First-principles data

r2SCAN gives Ni₄PtCo₅Fe₂ (P1̄) a calculated bandgap energy of 0.00 eV.

HSEsol gives the (100) surface of HfRuPdGa (I-4m2) (8.4 Å film) a calculated bandgap energy of 0.00 eV.

HSE06 predicts that MnO (P42/mmc) has a calculated bandgap energy of 0.00 eV. Experimentally, MnO (Fm-3m) has a band gap of 3.7 eV.

r²SCAN50 predicts that Bi4SeS2Te3 (Pm) has a calculated bandgap energy of 2.23 eV.

HSE06 predicts that Zn₂HgCdTe₄ (Cm) has a calculated bandgap energy of 1.23 eV.

r2SCAN gives the (110) surface of VN (I41md) (4.7 Å film) a calculated bandgap energy of 0.25 eV. Experimentally, bulk VN (NaCl type, Fm-3m) has a band gap of 0 eV (a metal, no gap).

HISS predicts that the (100) Ga₃ZnHf₃ surface (C2/m) (9.5-Å-thick slab) has a calculated bandgap energy of 0.00 eV.

HSE06 gives the (101) Ti₃Sb surface (I4/mcm) (11.6-Å-thick slab) a calculated bandgap energy of 0.00 eV. In the lab, bulk Ti3Sb (phase not stated) shows a band gap of 0 eV (a metal, no gap).

HSE06 predicts that the (001) rock-salt KBr surface (13.1-Å-thick slab) has a calculated bandgap energy of 5.50 eV. In experiments on bulk KBr (Fm-3m), the band gap is 7.4 eV.

HSE06 predicts that the (112̄0) ZnV₄C₂S surface (P6̄m2) (4.5-Å-thick slab) has a calculated bandgap energy of 0.00 eV.

LDA predicts that the (010) Ti₃ZrN₂ surface (Amm2) (13.9-Å-thick slab) has a calculated bandgap energy of 0.00 eV.

HSE06 gives the (101) surface of PtTe (P42/mmc) (13.6 Å film) a calculated bandgap energy of 0.52 eV. Experiment gives bulk PtTe (R-3m) a band gap of 0 eV (a metal, no gap).

HSE06 predicts that a freestanding sheet of GaIn₃Te₂Se₂ has a calculated bandgap energy of 1.89 eV.

HSE06 gives the (010) ZnInScSe₃ surface (P2₁/m) (5.8-Å-thick slab) a calculated bandgap energy of 1.68 eV.

HSE06 gives RhSrAs (P2₁3) a calculated bandgap energy of 0.00 eV.

HSE12s predicts that the (100) CoIrSrB₂ surface (I4̄m2) (3.7-Å-thick slab) has a calculated bandgap energy of 0.00 eV.